According to r2SCAN+rVV10, trigonal SnS2(0001) grown on tetragonal GeO2(110) has a separation work of 0.286 J/m^2, a shortest nearest-neighbor distance across the interface of 3.00 Å and an interface dipole potential step ΔV of -0.0637 eV.

According to r2SCAN+rVV10 with HSE06 band edges, Fm-3m Mg2Si(110) on R-3m RbTbSe2(10-14) (remark: 4f levels left out) has a valence band offset of Mg2Si with respect to RbTbSe2 of 1.96 eV and a conduction band offset of Mg2Si with respect to RbTbSe2 of -0.0365 eV.

According to r2SCAN+rVV10 with HSE06 band edges, Pnma Cr3C2(001) on F-43m CuI(110) (remark: this method failed a lab check: a barrier's change between two metals on one substrate) has a barrier height ΦBn of 0.974 eV and a barrier height ΦBp of 1.58 eV.

According to r2SCAN, CaF2-type nickel disilicide has a volume of 13 Å3/atom. Measurements on it find a volume of 13.17 Å³/atom (diffraction).

At the r2SCAN+rVV10 level, L12 NbIr3(100) grown on cubic CuI(100) shows a shortest nearest-neighbor distance across the interface of 2.58 Å and an interface dipole potential step ΔV of -0.513 eV.

At the r2SCAN+rVV10 level, I4/mmm Pt2Si(101) on P-3m1 Er2O2Se(01-11) (remark: this method failed a lab check: work of separation) shows a separation work of 1.12 J/m^2.

According to r2SCAN+rVV10 with HSE06 band edges, zircon-type ZrSiO4(110) grown on rhombohedral RbHoSe2(10-14) (remark: 4f levels left out) has a valence band offset of ZrSiO4 with respect to RbHoSe2 of -3.73 eV and a conduction band offset of ZrSiO4 with respect to RbHoSe2 of 0.194 eV.

According to r2SCAN+rVV10, cubic NaCl(100) grown on CsCl-type TlCl(100) has a separation work of 0.155 J/m^2, a shortest nearest-neighbor distance across the interface of 3.36 Å and an interface dipole potential step ΔV of -0.162 eV.